Calculated properties

compound & symmetry & system & theory & result & measured \\
\hline
B$_{2}$AsSb & #115 & (001) biaxial strain, ε = -2.25% & r²SCAN & calculated minimum vertical band gap 1.117 eV & - \\
hcp Na & - & - & PET-OMAD-S (machine-learned potential) & V/N 36 Å3/atom & volume = 37.81 Å³/atom (5 K, diffraction) \\